compound  symmetry  system  measured  method  remark  volume [A^3/atom]
TaNbAsP3  P1  -  -  GGA-PBEsol  -  16.1
ordered In0.6Al0.4N  I-4m2  -  -  r²SCAN  -  13.3
ordered In0.5Ga0.5P  Cmmm  at a pressure of 3 GPa  -  GFN1-xTB (tight binding)  -  24.4
NbCdI4  C2/m  -  -  BEEF-vdW  -  38.0
RbCdSbBr3Cl3  P1  -  -  PBE0+SOC  -  36.2
Ga5N3As2  R3m  -  -  CHGNet 0.3.0 (machine-learned potential)  doubtful: it relaxed to a cell whose proportions differ from the given one's by over 8%  15.5
CaCd3  Pm-3m  -  -  PBEsol+D3(BJ)  -  22.1
La5Cu  P4/mmm  -  -  BEEF-vdW  -  33.2
MgCdZnTe3  Cm  -  -  r²SCAN  -  32.5
AlGa2PSb2  Cm  -  -  r²SCAN  -  26.1
Pb3Si2  R-3m  -  -  HSE06  -  31.9
Ag2Ga2TeSe3  C2  -  -  r²SCAN  -  26.3
Hg7Sn  Fm-3m  -  -  rVV10  -  27.6
InAl2As2P  P3m1  -  -  PBEsol+D3  -  23.6
Mg2Zn2SSe3  R3m  -  -  GGA-PBEsol  -  23.3
BaSrZnTeO6  F-43m  -  -  r²SCAN  -  13.1
LiYTe2  P3m1  -  -  GGA-PBEsol  -  30.2
Hf3C2  R-3m  -  -  GGA-PBEsol  -  14.6
LuZr3N4  Pm-3m  -  -  GGA-PBEsol  -  12.0
CaF2-type NiSi2  -  -  volume 13.17 Å³/atom (diffraction)  GFN1-xTB (tight binding)  -  14.9
Ta4NiCo  I422  +1% [001] uniaxial strain  -  r²SCAN  -  15.4
Ga2Se2Te  I41md  +1.5% biaxial strain in the (100) plane  unstrained Ga2Se2Te (I41md): volume 28.26 Å³/atom (diffraction)  GGA-PBEsol  -  28.9
ZrTiGe  I4/mmm  -  -  GGA-PBEsol  -  17.6
In2B3As4Sb  Cm  -  -  r²SCAN  -  19.6
Cu2InAuSn2  P-4m2  -  -  r²SCAN  -  20.1
Ti4Ag  I4/mmm  -  -  EAM (force field)  -  17.9
PoGa2Te4  I4/m  -  -  GGA-PBEsol  -  30.8
Nb3TiC4  Cmmm  -  -  r²SCAN  -  11.0
AgMg2Ga  R3m  -  -  r2SCAN+SOC  -  18.8
Nb3Rh  Pm-3n  -  volume 16.73 Å³/atom (diffraction)  GGA-PBEsol  -  16.6
Zr4GeC2P  P-6m2  -  -  GGA-PBEsol  -  15.8
Mo2Si3C5  R3m  ε_biax = +2% in the (0001) plane  -  r2SCAN+SOC  -  11.6